LiOH·H2O (space group C2/m) by r2SCAN meta-GGA → ΔHf -1.36 eV per atom [experimental value: formation enthalpy = -188.77 kcal/mol for LiOH(H2O) (single crystal, 298 K)]
CdAsP (space group C2) by r2SCAN+rVV10 → net magnetization 0.00 μB/atom
10H-ZnS by r2SCAN meta-GGA → mass per unit volume 4.13 g/cm3, energy above the convex hull of competing phases -599 meV per atom, cohesive energy 3.19 eV per atom [experimental value: ZnS (phase not stated): cohesive energy = 3.18 eV per atom (heats of formation); ZnS (wurtzite, P63mc): density = 4.087 g/cm³ (298 K, artificial, 0.15% Fe total impurity)]
Sc2CoP (space group No. 38) by r2SCAN meta-GGA → net magnetization 0.00 μB/atom
Li2Ti4O9 (space group No. 165) by r2SCAN meta-GGA → elastic shear modulus 73 GPa, modulus of elasticity in tension 186 GPa
Hf2NiAl3 (space group No. 166) by Meep, on r2SCAN → WGP extinction ratio at 365 nm 28.7 dB, transmission of the wire grid at 365 nm 65 %
Zn2GeS4 (space group No. 82) by DD-r2SCANH with spin-orbit coupling → DD-r2SCANH minimum direct gap minus fundamental gap 0.00 eV
Mg2SnSiN4 (space group I-42m) by r2SCAN meta-GGA → κph,a (300 K, r2SCAN BTE) 53.08 W/m·K, κph(300 K) parallel to b from the Peierls–Boltzmann equation at the r²SCAN level 53.08 W/m·K, c-axis lattice thermal conductivity at 300 K from the Boltzmann transport equation with r2SCAN 41.86 W/m·K, Λ50 at 300 K (phonon BTE, r2SCAN) 213.5 nm, Tr(κL)/3 of the isotopically pure material at 300 K (BTE, r2SCAN functional) 55.24 W/m·K, 4ph scattering rate Γ_4ph normalised by the total rate for heat-carrying modes at 300 K (BTE with r2SCAN force constants) 1.6 %
wolframite-type NiWO4, (110) face by r2SCAN meta-GGA → surface energy γ 0.99 J/m²
Hf3GeO8 (space group No. 121) by DD-RSH-CAM with spin-orbit coupling → theoretical bandgap energy 7.50 eV
ZrTaOs (space group No. 74), (013) face by r2SCAN meta-GGA → surface energy γ 2.76 J/m²
ordered ZnSn0.5Ge0.5P2 (space group No. 82) by r2SCAN+rVV10 → κph,a (300 K, r2SCAN BTE) 34.67 W/m·K, κph(300 K) parallel to b from the Peierls–Boltzmann equation at the r²SCAN level 34.67 W/m·K, c-axis lattice thermal conductivity at 300 K from the Boltzmann transport equation with r2SCAN 33.72 W/m·K, Λ50 at 300 K (phonon BTE, r2SCAN) 448.8 nm, Tr(κL)/3 of the isotopically pure material at 300 K (BTE, r2SCAN functional) 38.02 W/m·K, 4ph scattering rate Γ_4ph normalised by the total rate for heat-carrying modes at 300 K (BTE with r2SCAN force constants) 10.0 %
simmonsite Na2LiAlF6 by r2SCAN+rVV10 → average volume per atom 10.2 Å^3/atom [experimental value: volume = 10.63 Å³/atom (293 K, diffraction)]
YV3O9 (space group P21/m), (001) surface by r2SCAN meta-GGA → surface energy γ 0.48 J/m²
MnTeO4 (space group P2/c) by r2SCAN+U → theoretical direct gap Eg^dir 1.02 eV
Cu2MoO5 (space group No. 12) by r2SCAN+U (remark: the magnetic order is undecided) → largest local moment 0.70 Bohr magnetons, magnetization 0.11 T, FM stabilisation energy against the most favourable competing order -6 meV per magnetic atom